Compound	Symmetry	measured	Method	Result
Cr2TeSe2	Immm	-	DFT (r2SCAN)	principal EFG component V_zz at the Se site 3.65 ×10²¹ V/m²; η_Q(Se) 0.73
HfCoPtZn	F-43m	-	DFT (r2SCAN)	computed electronic band gap E_g with SOC included 0.00 eV
FeRuRh2	P4/mmm	-	DFT (r2SCAN)	principal EFG component V_zz at the Fe site -2.26 ×10²¹ V/m²; η_Q(Fe) 0.00; principal EFG component V_zz at the Ru site -1.75 ×10²¹ V/m²; η_Q(Ru) 0.00; magnitude of the Ru quadrupole coupling constant 19.5 MHz; highest ν_NQR(Ru) 5.84 MHz
Re4O9Cl8	P-1	volume = 21.64 Å³/atom (diffraction)	r²SCAN+rVV10	average volume per atom 21 Å³ per atom
CuAu12Al6	R-3	-	DFT (r2SCAN)	interband contribution to ε_2 at 0.5 eV 156; interband contribution to ε_2 at 0.75 eV 86; interband contribution to ε_2 at 1 eV 51; interband contribution to ε_2 at 1.25 eV 37; interband contribution to ε_2 at 1.5 eV 28; interband contribution to ε_2 at 2 eV 20
W2MoSe6	P3m1	-	r²SCAN+rVV10	splitting of the top two valence bands 0.17 eV
Ag3SbTe3	R-3	-	r²SCAN+rVV10	hole effective mass in the ab plane 0.39 m₀; hole mass parallel to the c-axis 0.37 m₀
Ba4Mn3ScO12	R-3m	-	hybrid DFT (HSE06)	largest unsigned sphere-projected magnetic moment among manganese sites 2.56 μ_B; largest unsigned sphere-projected magnetic moment among oxygen sites 0.14 μ_B
LaEu3Si4	Pmm2	-	DFT (r2SCAN)	minimum Si–Si interatomic distance 2.45 Å; minimum europium–silicon bond distance d_min 3.13 Å; minimum lanthanum–silicon bond distance d_min 3.14 Å
RbScTiBr6	C2/c	-	r²SCAN+U+rVV10	effective mass of electrons at an angle of 6° to the crystallographic a axis 21 m₀; electron effective mass along the b axis 31 m₀; electron effective mass m_e* at 6° from the (001) normal 41 m₀
MgCdTe2	P3m1	-	r²SCAN+rVV10	m_n* parallel to the (001) plane 0.29 m₀; electron effective mass m_e* along the c direction 0.46 m₀
C6H6BrCdNO3	P-1	-	r²SCAN+rVV10	44 component of the elastic stiffness tensor in Voigt notation 8.2 GPa; 55 component of the elastic stiffness tensor in Voigt notation 5.4 GPa; 66 component of the elastic stiffness tensor in Voigt notation 10.6 GPa; 14 component of the elastic stiffness tensor in Voigt notation 1.1 GPa; 15 component of the elastic stiffness tensor in Voigt notation 0.6 GPa; 16 component of the elastic stiffness tensor in Voigt notation 2.0 GPa
CaYPd2Al4	Amm2	-	DFT (r2SCAN)	mean atoms-in-molecules (AIM) basin volume for Ca 13.6 Å³; mean atoms-in-molecules (AIM) basin volume for Y 16.5 Å³; mean atoms-in-molecules (AIM) basin volume for Pd 32.3 Å³; mean atoms-in-molecules (AIM) basin volume for Al 15.1 Å³
NdRh2P2	P4/nmm	-	DFT (r2SCAN)	elastic shear modulus 73.5 GPa; E-modulus 193 GPa; transverse contraction ratio 0.31; crystallographic density D_x 8.30 g/cm3; hydrostatic bulk modulus 169 GPa; universal anisotropy 0.09
CaAsP	Cc	-	DFT (r2SCAN)	magnitude of the As quadrupole coupling constant 214 MHz; highest ν_NQR(As) 110 MHz; principal EFG component V_zz at the P site -11.2 ×10²¹ V/m²; η_Q(P) 0.51
C5H5CuN4	Pca2_1	-	hybrid DFT (HSE06)	computed VBM–CBM gap 3.0 eV